formula  space group  case  experimental value  theory  remark  maximum zone-center phonon frequency (no LO-TO splitting) [1/cm]
vacancy-ordered double perovskite cesium titanium(IV) chloride  -  at a pressure of 1.5 GPa  -  PET-OMat-S+D3(BJ) (machine-learned potential)  without LO-TO splitting  324
B2 MgY  Pm-3m  -  -  LDA  without LO-TO splitting  234
rhombohedral LuMnNi4In2  R-3m, #166  -  -  PET-OMat-S (machine-learned potential)  without LO-TO splitting  216
orthorhombic InGaAlSb3  Imm2, #44  (100)-plane biaxial strain: -2%  -  PBEsol  without LO-TO splitting  321
rhombohedral K2CdSe2O6  R-3m, #166  (0001)-plane biaxial strain: +0.5%  -  PBE  without LO-TO splitting  771
cubic Al3InP4  P-43m, #215  (001)-plane biaxial strain: +0.5%  -  SevenNet-l3i5 (machine-learned potential)  without LO-TO splitting  390
tetragonal Ba2ZrTiO6  P4/mmm, #123  (100)-plane biaxial strain: +0.5%  -  rigid-ion Morse (force field)  without LO-TO splitting  893
SiGe  R3m  -0.5% biaxial strain in the (0001) plane  Si0.5Ge0.5 (diamond-type random alloy, Fd-3m): highest zone-centre phonon 490 cm⁻¹ (film, 300 K, Raman scattering)  PBE  without LO-TO splitting  455
trigonal PbSi5  P3m1, #156  -  -  r²SCAN  without LO-TO splitting  485
orthorhombic InGa2AlSb4  Pmm2, #25  at a pressure of 2 GPa  -  r²SCAN  without LO-TO splitting  337
In4AlAs5  Cm  -  -  PET-OMAD-S (machine-learned potential)  without LO-TO splitting  329
hexagonal WS2 (tungsten(IV) sulfide)  P63/mmc, #194  (0001)-plane biaxial strain: +3.6%  WS2 (P63/mmc): highest zone-centre phonon 438 cm⁻¹ (at 300 K, by infrared reflectance, on a pressed pellet)  optB88-vdW  without LO-TO splitting  407
rhombohedral CaBi2SnO6  R-3, #148  -  -  SevenNet-l3i5 (machine-learned potential)  without LO-TO splitting  586
rhombohedral Li2SnMoO6  R3, #146  -  -  CHGNet 0.3.0 (machine-learned potential)  without LO-TO splitting  684
cubic strontium titanium oxide  Pm-3m, #221  at a pressure of 8 GPa  SrTiO3 (cubic perovskite, Pm-3m) at ambient pressure: highest zone-centre phonon 546.1 cm⁻¹ (single crystal, 300 K, FTIR reflectivity)  PBEsol  without LO-TO splitting  581
ZrTaSiGe  Pmm2  -  -  PET-OMAD-S (machine-learned potential)  without LO-TO splitting  370
β-carborundum  -  at a pressure of 2 GPa  SiC (3C (zinc blende), F-43m) at ambient pressure: highest zone-centre phonon 797.5 cm⁻¹ (292 K, FTIR reflectance)  PBE  without LO-TO splitting  783
tetragonal In2PN  P-4m2, #115  -  -  PBEsol  without LO-TO splitting  427
NbW3S3Se5  Pm  -  -  GFN1-xTB (tight binding)  without LO-TO splitting  402
cubic Lu3ZrN4  Pm-3m, #221  -  -  PET-OMAD-S (machine-learned potential)  without LO-TO splitting  488
As2S2Te  I41md  -  -  MACE-MPA-0 (machine-learned potential)  without LO-TO splitting  316
wurtzite InP  P63mc  -0.8% uniaxial strain along [1-100]  InP (F-43m): highest zone-centre phonon 304 cm⁻¹ (at room temperature, by Raman scattering, on a single crystal)  SevenNet-l3i5 (machine-learned potential)  without LO-TO splitting  333
TiPtNi2Si4  Pm  -  -  PET-OMat-S (machine-learned potential)  doubtful: it relaxed to a cell whose proportions differ from the given one's by over 8%; without LO-TO splitting  396
cubic Ga3AlN4  P-43m, #215  (001)-plane biaxial strain: +1.6%  -  PET-MAD-S 1.6+D3(BJ) (machine-learned potential)  without LO-TO splitting  707